DFT results

- Ba2LaSbO6 (space group C2/m): DFT-r2SCAN volumetric mass density 6.487 g cm⁻³, average distance from each atom to its closest neighbor 2.186 angstrom, unit cell dimension a 10.55 angstrom, cell length b 6.095 angstrom, unit-cell edge length c 6.152 angstrom, β (conventional cell) 125.2 deg
- CuV2S4 (space group Fd-3m), at 4.5 GPa: DFT-PBEsol volume 15 A^3/atom
- beta-gallium nitride, external pressure of 3 GPa: GW (G0W0@LDA) computed smallest direct gap 2.893 eV [lab value: GaN (F-43m) at ambient pressure: band gap = 3.28 eV]
- silica (space group I4$_{1}$/amd), +4.5% biaxial strain parallel to (100), zero out-of-plane strain: non-SCC DFTB (tight binding) E$_{strain}$ 64.88 meV atom⁻¹, average in-plane normal stress (+ tensile, − compressive) 25.42 GPa
- AlCo$_{4}$Fe$_{2}$In (space group R$\bar{3}$m): SCAN (remark: doubtful: it includes the strain energy of another functional's geometry) formation energy -0.2 eV atom⁻¹
- Hf$_{2}$LaNaO$_{6}$ (space group Amm2), external pressure of 4 GPa: SCAN computed smallest direct gap 4.463 eV
- cobalt(II) sulfide (space group P6$_{3}$/mmc), external pressure of 2 GPa: DFT-PBEsol DOS within ~0.2 eV of E$_{F}$ 0.778 states/eV per atom
- In$_{2}$N$_{5}$Sc$_{3}$ (space group R$\bar{3}$m), -1.6% equibiaxial strain in (0001): DFT-PBEsol volume 11 A^3/atom